Compound	Space group	System	Theory	Remark	Result	measured
TiTaSi4	F222	+1% biaxial strain in the (010) plane	PET-OMat-S (machine-learned potential)	-	elastic strain energy 3.750 meV per atom; ⟨σ_∥⟩ (tension positive) 4.074 GPa	-
TiO2-II	Pbcn	-	PBEsol	-	atomic volume 10.2 Å³/atom	TiO2 (P42/mnm): volume 10.41 Å³/atom (diffraction)
AlB3N3P	Pmm2	at 1.5 GPa	PBEsol+D3	doubtful	hole conductivity effective mass (directional harmonic mean) 0.454 mₑ	-
VTe2	-	two-dimensional crystal, +2.25% uniaxial strain in its plane, at right angles to a shortest lattice vector, other dimensions held	PBE	doubtful	D(E) averaged from about 0.2 eV below to about 0.2 eV above E_F 0.667 states/eV per atom; spin polarization near the Fermi level 32.96 %	-
BaB6	Pm-3m	-	PBE	without LO-TO splitting	highest Γ-point phonon frequency 1100 cm⁻¹	-
ordered CdSe0.5Te0.5	P-6m2	at 4.5 GPa	PBE	-	unit-cell edge length a 4.082 angstrom; lattice parameter c 6.796 angstrom; mass density 7.305 g/cm3; average distance from each atom to its closest neighbor 2.879 angstrom; shortest center-to-vertex distance in the Te coordination polyhedron 2.960 angstrom; first-shell Te bond distance (max.) 2.960 angstrom	-
CTi3O8	R3m	-	r2SCAN	-	effective mass of electrons 1.28 mₑ	-
ordered Si0.5Ge0.5	P3m1	+2% biaxial strain in the (0001) plane	Tersoff (force field)	without LO-TO splitting	highest Γ-point phonon frequency 494 cm⁻¹	Si0.5Ge0.5 (diamond-type random alloy, Fd-3m): highest zone-centre phonon 490 cm⁻¹ (film, 300 K, Raman scattering)
PbHgTe2	R-3m	-	PBE	-	E_f -0.18 eV per atom	-
Ge3Hf3N8	P-6	-	PBE	-	atomic volume 15.0 Å³/atom	-
Sr3ReH7	P63/mmc	-3% uniaxial strain along [0001]	AM05	-	calculated band-gap energy 1.10 eV	-
PtAu	R-3m	-	r2SCAN	-	D(E) averaged from about 0.2 eV below to about 0.2 eV above E_F 0.537 states/eV per atom; mean carrier speed at the Fermi energy 6.931 10⁵ m/s	-
ordered GaSb0.75As0.25	P-43m	-	r2SCAN+SOC	-	calculated band-gap energy 0.00 eV	GaSb0.75As0.25 (alloy, F-43m): band gap 0.68 eV (polycrystal, 300 K, optical)
ordered Sn0.5Si0.5C	P3m1	P3m1 order with 38% unlike pairs	SevenNet-l3i5 (machine-learned potential)	-	E_f 0.40 eV per atom	-
MoS2	-	two-dimensional crystal	r2SCAN+rVV10+SOC	-	calculated direct band gap 1.729 eV	-
ordered Ge0.25Si0.75	Cmcm	-	PBEsol	-	atomic volume 20.6 Å³/atom	-